{"formula": "Hf2ON2", "sg": "C2/c", "xc": "hybrid DFT (HSE06)", "calculated minimum direct band gap [eV]": 3.52, "bandgap calculated with spin–orbit coupling (SOC) [eV]": 3.37, "calculated minimum vertical band gap in the presence of SOC [eV]": 3.51}
{"formula": "cubic CsPdCl₃", "sg": "No. 221", "xc": "hybrid DFT (HSE06)", "calculated minimum direct band gap [eV]": 2.17}
{"formula": "BaAgMgCl6", "sg": "C2", "xc": "hybrid DFT (HSE06)", "calculated minimum direct band gap [eV]": 1.67}
{"formula": "trigonal ScInWO₆", "sg": "No. 163", "xc": "hybrid DFT (HSE06)", "calculated minimum direct band gap [eV]": 4.22, "bandgap calculated with spin–orbit coupling (SOC) [eV]": 4.02, "calculated minimum vertical band gap in the presence of SOC [eV]": 4.20}
{"formula": "monoclinic RbSc₅S₈", "sg": "No. 12", "xc": "hybrid DFT (HSE06)", "calculated minimum direct band gap [eV]": 2.70, "bandgap calculated with spin–orbit coupling (SOC) [eV]": 2.51}
{"formula": "rhombohedral ScIn₂CrO₆", "sg": "No. 146", "xc": "hybrid DFT (HSE06)", "calculated minimum direct band gap [eV]": 3.77}
{"formula": "trigonal cerium oxyselenide", "sg": "No. 164", "xc": "hybrid DFT (HSE06)", "calculated minimum direct band gap [eV]": 2.71}
{"formula": "TiMoF6", "sg": "C2/m", "xc": "hybrid DFT (HSE06)", "calculated minimum direct band gap [eV]": 3.08}
{"formula": "WZ indium(III) arsenide", "experiment": "InAs (wurtzite, P63mc): band gap 0.48 eV (nanostructure, 10 K, polarized photocurrent spectroscopy)", "xc": "hybrid DFT (HSE06)", "calculated minimum direct band gap [eV]": 0.47, "bandgap calculated with spin–orbit coupling (SOC) [eV]": 0.34, "calculated minimum vertical band gap in the presence of SOC [eV]": 0.34}
{"formula": "V2O3(OH)2", "sg": "C2/m", "xc": "r²SCAN+U+rVV10", "calculated minimum direct band gap [eV]": 1.06}
{"formula": "monoclinic AgSeF₅", "sg": "No. 9", "xc": "hybrid DFT (HSE06)", "calculated minimum direct band gap [eV]": 5.51, "bandgap calculated with spin–orbit coupling (SOC) [eV]": 5.42, "calculated minimum vertical band gap in the presence of SOC [eV]": 5.42}
{"formula": "rhombohedral NaTl₂Rh₃F₁₂", "sg": "No. 166", "xc": "DFT (r2SCAN)", "calculated minimum direct band gap [eV]": 1.58, "bandgap calculated with spin–orbit coupling (SOC) [eV]": 1.43}
{"formula": "tetragonal Cs₂EuH₄", "sg": "No. 139", "xc": "hybrid DFT (HSE06)", "calculated minimum direct band gap [eV]": 2.06}
{"formula": "Na5IBr4", "sg": "I4/mmm", "xc": "r²SCAN+rVV10", "calculated minimum direct band gap [eV]": 4.56, "bandgap calculated with spin–orbit coupling (SOC) [eV]": 4.26}
{"formula": "KCuCoBr5", "sg": "C2/c", "xc": "hybrid DFT (HSE06)", "calculated minimum direct band gap [eV]": 1.94}
{"formula": "Ca2ZnIrO6", "sg": "C2/m", "xc": "hybrid DFT (HSE06)", "calculated minimum direct band gap [eV]": 1.94}
{"formula": "hexagonal Na₆CoSe₄", "sg": "No. 186", "xc": "hybrid DFT (HSE06)", "calculated minimum direct band gap [eV]": 2.85}
{"formula": "antifluorite K2Se", "sg": "Fm-3m", "xc": "GW (G0W0@r²SCAN)", "calculated minimum direct band gap [eV]": 4.18, "QP renormalization factor Z_VBM": 0.77, "spectral weight of the quasiparticle peak at the CBM": 0.83, "bandgap calculated with spin–orbit coupling (SOC) [eV]": 4.00, "calculated minimum vertical band gap in the presence of SOC [eV]": 4.09}
{"formula": "monoclinic PbGaNpO₅", "sg": "No. 15", "xc": "hybrid DFT (HSE06)", "calculated minimum direct band gap [eV]": 2.95}
{"formula": "NaP7", "sg": "I41/acd", "xc": "hybrid DFT (HSE06)", "calculated minimum direct band gap [eV]": 2.48, "bandgap calculated with spin–orbit coupling (SOC) [eV]": 2.48}
{"formula": "orthorhombic Na₂AgAlAs₂", "sg": "No. 72", "xc": "hybrid DFT (HSE06)", "calculated minimum direct band gap [eV]": 1.12, "bandgap calculated with spin–orbit coupling (SOC) [eV]": 1.11}
{"formula": "tetragonal ZnBeSe₂", "sg": "No. 122", "xc": "GW (G0W0@r²SCAN)", "calculated minimum direct band gap [eV]": 4.08, "QP renormalization factor Z_VBM": 0.80, "spectral weight of the quasiparticle peak at the CBM": 0.82, "bandgap calculated with spin–orbit coupling (SOC) [eV]": 3.96, "calculated minimum vertical band gap in the presence of SOC [eV]": 3.96}
{"formula": "spinel cadmium aluminum selenide", "experiment": "CdAl2Se4 (I-4): band gap 2.95 eV (single crystal, 295 K, transmittance and reflectance); CdAl2Se4 (I-4): band gap 3.08 eV (13 K, optical energy gap)", "xc": "hybrid DFT (HSE06)", "calculated minimum direct band gap [eV]": 2.44, "bandgap calculated with spin–orbit coupling (SOC) [eV]": 2.30}
{"formula": "Bi6TeO12", "sg": "R-3", "xc": "hybrid DFT (HSE06)", "calculated minimum direct band gap [eV]": 3.79, "bandgap calculated with spin–orbit coupling (SOC) [eV]": 3.34, "calculated minimum vertical band gap in the presence of SOC [eV]": 3.61}
{"formula": "monoclinic K₃SnTe₃", "sg": "No. 14", "xc": "hybrid DFT (HSE06)", "calculated minimum direct band gap [eV]": 2.07, "bandgap calculated with spin–orbit coupling (SOC) [eV]": 1.92, "calculated minimum vertical band gap in the presence of SOC [eV]": 1.98}
{"formula": "trigonal NdErO₂(CN₂)", "sg": "No. 156", "xc": "hybrid DFT (HSE06)", "remark": "4f levels left out", "calculated minimum direct band gap [eV]": 5.09}
{"formula": "rhombohedral Na₃Ho₃TeS₈", "sg": "No. 166", "xc": "hybrid DFT (HSE06)", "remark": "4f levels left out", "calculated minimum direct band gap [eV]": 2.66, "bandgap calculated with spin–orbit coupling (SOC) [eV]": 2.38, "calculated minimum vertical band gap in the presence of SOC [eV]": 2.60}
{"formula": "monoclinic BaHgOsO₆", "sg": "No. 5", "xc": "hybrid DFT (HSE06)", "calculated minimum direct band gap [eV]": 2.47, "bandgap calculated with spin–orbit coupling (SOC) [eV]": 2.29, "calculated minimum vertical band gap in the presence of SOC [eV]": 2.37}
{"formula": "monoclinic Na₂BaCuV₂O₈", "sg": "No. 15", "xc": "r²SCAN+U", "calculated minimum direct band gap [eV]": 2.51}
{"formula": "trigonal NaScPuBr₆", "sg": "No. 163", "xc": "hybrid DFT (HSE06)", "calculated minimum direct band gap [eV]": 0.96}
{"formula": "tetragonal Ba₃InS₄Cl", "sg": "No. 140", "xc": "hybrid DFT (HSE06)", "calculated minimum direct band gap [eV]": 3.99, "bandgap calculated with spin–orbit coupling (SOC) [eV]": 3.84}
{"formula": "double perovskite lanthanum cobalt manganese oxide", "sg": "No. 14", "xc": "hybrid DFT (HSE06)", "calculated minimum direct band gap [eV]": 3.04}